Calculated properties

Calculations on rock salt NaBr in Fm-3m (+3% uniaxial strain along [001]) with PBEsol+D3(BJ) (remark: without LO-TO splitting) yield a top zone-centre optical mode of 164 cm^-1. In experiments on NaBr (Fm-3m), the highest zone-centre phonon is 135 cm⁻¹ (film, far-infrared transmission).
Calculations on monoclinic YSc2InN4 in P2/m with PET-OMat-S (machine-learned potential) (remark: without LO-TO splitting) yield a top zone-centre optical mode of 593 cm^-1.
Calculations on cubic Cs2PdF6 in Fm-3m (on the lattice of Rb2PdF6) with DFT (PBEsol) (remark: without LO-TO splitting) yield a top zone-centre optical mode of 590 cm^-1.
With DFT (PBEsol), we obtain for HfPtSi in F-43m (remark: without LO-TO splitting) a top zone-centre optical mode of 268 cm^-1.
With MACE-MPA-0+D3(BJ) (machine-learned potential), we obtain for tetragonal Pb3SnTi2O9 in P4/mmm (remark: without LO-TO splitting) a top zone-centre optical mode of 765 cm^-1.
With DFT (PBEsol), we obtain for monoclinic HfTiSe4 in P21/m (remark: without LO-TO splitting) a top zone-centre optical mode of 270 cm^-1.
With MACE-MPA-0 (machine-learned potential), we obtain for SnPbS2 in P4/mmm (+3% shear strain between [110] and [001]) (remark: without LO-TO splitting) a top zone-centre optical mode of 127 cm^-1.
Calculations on B2 MgPd with EAM (force field) (remark: without LO-TO splitting) yield a top zone-centre optical mode of 279 cm^-1.
Calculations on half-Heusler ScPtSb in F-43m with PET-OMat-S (machine-learned potential) (remark: without LO-TO splitting) yield a top zone-centre optical mode of 217 cm^-1.
Calculations on tetragonal CoCuAl2 in P4/mmm (at 8 GPa) with SevenNet-l3i5 (machine-learned potential) (remark: without LO-TO splitting) yield a top zone-centre optical mode of 360 cm^-1.
With PET-OMAD-S (machine-learned potential), we obtain for tetragonal NaAgHgTe2 in P-4m2 (remark: without LO-TO splitting) a top zone-centre optical mode of 197 cm^-1.
Calculations on monoclinic Al3As2Sb in P2/m with PET-MAD-S 1.6 (machine-learned potential) (remark: without LO-TO splitting) yield a top zone-centre optical mode of 310 cm^-1.